Calculated properties

With DFT (r2SCAN), we obtain for AlB2-type NbB2 [P6/mmm] (-1% uniaxial strain along [0001]) a product of resistivity and electron mean free path in the ab plane of 6.314 10⁻¹⁶ Ω m², a ρλ along the c-axis of 5.765 10⁻¹⁶ Ω m², an E(ε) − E(0) of 1.025 meV/atom and a uniaxial tensile stress (negative in compression) of -3.401 GPa.

With PET-OMat-S (machine-learned potential), we obtain for cubic perovskite barium ruthenium trioxide a cell volume per atom of 13.3 Å3/atom. In the lab, BaRuO3 (R-3m) shows a volume of 13.78 Å³/atom (diffraction).

With DFT-PBEsol, we obtain for wurtzite germanium carbide (+2% biaxial strain parallel to (0001)) (remark: without LO-TO splitting) a highest Γ-point phonon frequency of 746 cm-1.

Calculations on IrAgCu2 [P4/mmm] with MACE-MPA-0 (machine-learned potential) yield an elastic constant C11 of 279.1 GPa, an elastic constant C12 of 46.47 GPa, an elastic constant C13 of 152.1 GPa, an elastic constant C33 of 251.7 GPa and an elastic constant C44 of 87.43 GPa.

Calculations on bct elemental tin [I4/mmm] with DFT (r2SCAN) yield an elastic constant C13 of 50.05 GPa, an elastic constant C33 of 46.68 GPa, an elastic constant C44 of 19.77 GPa, a ħω_p (directional average) of 11.40 eV, an ab-plane unscreened plasma frequency of 11.54 eV and a ħω_p,c of 11.12 eV.

Calculations on B2 AlRu [Pm-3m] with DFT-PBEsol yield a K0 of 221 GPa. In the lab, it shows a bulk modulus of 208 GPa.

Calculations on ZrRuNiSi2 [I-4m2] with SevenNet-0 (machine-learned potential) yield an elastic constant C44 of 42.57 GPa, a Poisson's ratio (Voigt–Reuss–Hill average) of 0.386, a vL (polycrystal) of 5.749 km s⁻¹, a polycrystalline transverse sound velocity of 2.476 km s⁻¹ and an elastic Debye temperature θD of 339.1 K.

Calculations on ZrHfNb2N4 [P-6m2] with DFT (r2SCAN) yield an elastic constant C33 of 600.2 GPa, an elastic constant C44 of 140.5 GPa, a Poisson's ratio (Voigt–Reuss–Hill average) of 0.257, a vL (polycrystal) of 7.435 km s⁻¹, a polycrystalline transverse sound velocity of 4.253 km s⁻¹ and an elastic Debye temperature θD of 628.8 K.